{"formula": "K2MnPdF6", "sg": "Fm-3m", "xc": "r2SCAN+U", "density [g/cm3]": 3.90, "signed distance to the hull of all other phases (positive above) [meV per atom]": 51}
{"formula": "Li2WO4-IV", "sg": "C2/c", "xc": "r2SCAN+rVV10", "modulus of rigidity [GPa]": 56, "Young's modulus [GPa]": 138}
{"formula": "Ni₂Ta₆C₃S₆", "sg": "P3̄m1", "xc": "r2SCAN+rVV10", "density [g/cm3]": 9.87, "signed distance to the hull of all other phases (positive above) [meV per atom]": 76, "E_coh per atom [eV per atom]": 6.85, "DOS(E_F) [per eV per atom]": 0.28}
{"formula": "SrSnS3", "sg": "Pnma", "xc": "r2SCAN+rVV10", "computed band gap [eV]": 1.08}
{"formula": "K4IrO4", "sg": "I4/m", "xc": "r2SCAN meta-GGA", "net magnetic moment μ [μ_B/atom]": 0.00}
{"formula": "NaLi₃MnH₆", "sg": "R3̄m", "xc": "r2SCAN meta-GGA", "density [g/cm3]": 1.61, "signed distance to the hull of all other phases (positive above) [meV per atom]": 40, "E_coh per atom [eV per atom]": 2.40}
{"formula": "inverse trirutile V₂WO₆", "xc": "HSE06 hybrid DFT", "computed band gap [eV]": 2.09}
{"formula": "BaCu₂O₄", "sg": "Cmmm", "xc": "r2SCAN meta-GGA", "mean atomic volume [A^3/atom]": 15.7}
{"formula": "α-Zr₂N₂S", "measured": "Zr2N2S (P63/mmc): optical gap = 2.9 eV (film, nanostructure, 99 nm, ellipsometry)", "xc": "HSE06 hybrid DFT", "computed band gap [eV]": 1.41}
{"formula": "Mn₄Si", "sg": "C2/m", "xc": "r2SCAN meta-GGA", "density [g/cm3]": 6.28, "E_coh per atom [eV per atom]": 3.64, "DOS(E_F) [per eV per atom]": 0.71}
{"formula": "KSbSe₃", "sg": "P1̄", "xc": "HSE06 hybrid DFT", "computed smallest direct gap [eV]": 1.58}
{"formula": "SiTe", "sg": "R3m", "xc": "DFT (PBE)", "mean atomic volume [A^3/atom]": 25.3}
{"formula": "Rb3FeO4", "sg": "Fmm2", "xc": "r2SCAN+U", "net magnetic moment μ [μ_B/atom]": 0.00}
{"formula": "CsCrI₃", "sg": "P6₃/mmc", "xc": "r2SCAN meta-GGA", "mean atomic volume [A^3/atom]": 39.2}
{"formula": "KTaO3", "sg": "Fd-3m", "xc": "HSE06 hybrid DFT", "net magnetic moment μ [μ_B/atom]": 0.00}
{"formula": "Gd₂MnFeC₄", "sg": "Pm", "xc": "r2SCAN meta-GGA", "density [g/cm3]": 7.66, "signed distance to the hull of all other phases (positive above) [meV per atom]": 12, "E_coh per atom [eV per atom]": 6.07, "DOS(E_F) [per eV per atom]": 0.42}
{"formula": "RuOCl2F", "sg": "P42/mnm", "xc": "r2SCAN+rVV10", "FM stabilisation energy against the most favourable competing order [meV per magnetic atom]": -213}
{"formula": "Li₂Mn₄CdP₄", "sg": "P222", "xc": "r2SCAN meta-GGA", "net magnetic moment μ [μ_B/atom]": 0.00}
{"formula": "α-Fe2O3", "sg": "R-3c", "case": "transition: Néel", "xc": "r2SCAN linear response, mean field", "mean-field Néel temperature T_N from linear-response theory [K]": 1304}
{"formula": "Hf₄Ir₇Si₆", "sg": "Im3̄m", "xc": "r2SCAN meta-GGA", "mean atomic volume [A^3/atom]": 15.2}
{"formula": "LiOH·H₂O", "sg": "Cm", "xc": "HSE06 hybrid DFT", "computed smallest direct gap [eV]": 6.57}
{"formula": "EuSi₂", "sg": "I4₁/amd", "xc": "r2SCAN meta-GGA", "K_0 [GPa]": 65}
{"formula": "K₃FeTe₂O₉", "sg": "P1̄", "xc": "r2SCAN meta-GGA", "site magnetic moment (max.) [μB]": 3.88, "μ_0M_s [T]": 0.00, "FM stabilisation energy against the most favourable competing order [meV per magnetic atom]": -8}
{"formula": "U₂B₂C", "sg": "R3̄m", "xc": "r2SCAN meta-GGA", "remark": "the magnetic order is undecided", "site magnetic moment (max.) [μB]": 0.86, "μ_0M_s [T]": 0.00, "magnitude of the spin polarisation P at the Fermi energy [%]": 0.0, "FM stabilisation energy against the most favourable competing order [meV per magnetic atom]": -3}
{"formula": "LiCoF₄", "sg": "P2₁/c", "case": "transition: Néel", "xc": "r2SCAN+U fit to orders, mean field", "Néel temperature in the mean-field approximation from a fit to the energies of magnetic configurations [K]": 221}
{"formula": "Na3CoO3", "sg": "P-1", "xc": "DFT (PBE)", "density [g/cm3]": 2.95, "signed distance to the hull of all other phases (positive above) [meV per atom]": 11, "E_coh per atom [eV per atom]": 3.79}
{"formula": "Eu₂Rh₃Ir", "sg": "P6₃/mmc", "xc": "r2SCAN meta-GGA", "ΔH_f [eV per atom]": -0.50}
{"formula": "Li₃ZnAlS₄", "sg": "Pna2₁", "xc": "r2SCANh", "ΔH_f [eV per atom]": -1.38}
{"formula": "NiNb3S6", "sg": "P6322", "xc": "r2SCAN meta-GGA", "ΔH_f [eV per atom]": -1.19}
{"formula": "tetragonal LiGdW₂O₈", "sg": "I4̄", "xc": "r2SCAN meta-GGA", "mean atomic volume [A^3/atom]": 12.5}
{"formula": "Mg₃B₂N₄", "sg": "Ibam", "xc": "HSE06 hybrid DFT", "computed smallest direct gap [eV]": 3.90}
{"formula": "BaSrOI₂", "sg": "Ima2", "xc": "HSE06 hybrid DFT", "computed band gap [eV]": 4.11}